First-principles data

[DFT-r2SCAN] B6NP5 in #25: theoretical smallest valence-to-conduction band gap at the same k-point = 1.145 eV
[DFT-HSE06] YAgSeS in P3m1, +1% biaxial strain in the (0001) plane: theoretical smallest valence-to-conduction band gap at the same k-point = 2.640 eV
[r2SCAN+D3(BJ)-ATM+SOC] BiInS3 in #36: theoretical smallest valence-to-conduction band gap at the same k-point = 1.464 eV [expt.: BiInS3 (Pnma): band gap 1.3 eV (film, 500 nm, optical absorption)]
[DFT-HSE06] K2PoI6 in I4/m: theoretical smallest valence-to-conduction band gap at the same k-point = 2.643 eV
[DD-r2SCANH] Mg4SSe3 in #121: theoretical smallest valence-to-conduction band gap at the same k-point = 4.741 eV
[CAM-B3LYP] Rb2LiSbCl6 in #225: theoretical smallest valence-to-conduction band gap at the same k-point = 6.949 eV
[MS1] FrNa2TaO4 in #121: theoretical smallest valence-to-conduction band gap at the same k-point = 3.883 eV
[DFT-HSE06] In2Si2O7 in C2/m, -2.4% uniaxial strain along [010], other dimensions held: theoretical smallest valence-to-conduction band gap at the same k-point = 5.036 eV
[DFT-HSE06] aluminum phosphate in #4, biaxial ε_∥ = +2.4%, (001) plane: theoretical smallest valence-to-conduction band gap at the same k-point = 7.262 eV, E_strain = 1.659 meV per atom, direction-averaged in-plane stress σ_ip (positive for tension) = 0.787 GPa
[r2SCAN+D3(BJ)-ATM] K2PtS2 in Cmc21: theoretical smallest valence-to-conduction band gap at the same k-point = 2.035 eV
[HISS] Ag2GeS2Te in #36, shear strain of +4.5% between the [010] and [001] directions: theoretical smallest valence-to-conduction band gap at the same k-point = 1.934 eV, E_strain = 2.662 meV per atom, shear component of the stress tensor = 0.746 GPa
[DFT-PBEsol] zinc aluminate spinel in #227, -0.75% [110] uniaxial strain: theoretical smallest valence-to-conduction band gap at the same k-point = 3.975 eV
[DFT-HSE06] CaSO4 in I41/amd: theoretical smallest valence-to-conduction band gap at the same k-point = 8.072 eV
[DFT-HSE06] Sr2AuAs in #166, lattice parameters set to Sr2AuP values: theoretical smallest valence-to-conduction band gap at the same k-point = 0.829 eV
[DFT (LDA)] HfSe2 in R-3m: theoretical smallest valence-to-conduction band gap at the same k-point = 1.287 eV [expt.: HfSe2 (1T, P-3m1): smallest direct gap 2.02 eV (reflectivity)]
[DFT-HSE06] LuAgOS in #67: theoretical smallest valence-to-conduction band gap at the same k-point = 2.231 eV
[DD-RSH-CAM] PbBrI in #12: theoretical smallest valence-to-conduction band gap at the same k-point = 3.667 eV
[DFT-HSE06] IrPS in #198, +3.6% strain along [001], no Poisson relaxation: theoretical smallest valence-to-conduction band gap at the same k-point = 3.043 eV, E_strain = 26.78 meV per atom, uniaxial stress (tension positive) = 15.24 GPa
[TASK] MgWS4 in #15: theoretical smallest valence-to-conduction band gap at the same k-point = 1.153 eV
[evGW0@r2SCAN] AlNbO4 in P21212: theoretical smallest valence-to-conduction band gap at the same k-point = 4.459 eV
[r2SCAN0] OsRuFe2P8 in #12, +2% strain along [001], no Poisson relaxation: theoretical smallest valence-to-conduction band gap at the same k-point = 2.448 eV
[DD-r2SCANH+SOC] strontium tungstate in #88, lattice parameters set to BaWO4 values: theoretical smallest valence-to-conduction band gap at the same k-point = 7.839 eV
[DFT-r2SCAN] beta-lithium antimonide, shear strain of +3.6% between the [110] and [001] directions: theoretical smallest valence-to-conduction band gap at the same k-point = 2.753 eV [expt.: Li3Sb (Fm-3m): smallest direct gap 3.1 eV (film, optical)]
[SOGGA11] MgMoN2 in P63/mmc: theoretical smallest valence-to-conduction band gap at the same k-point = 1.645 eV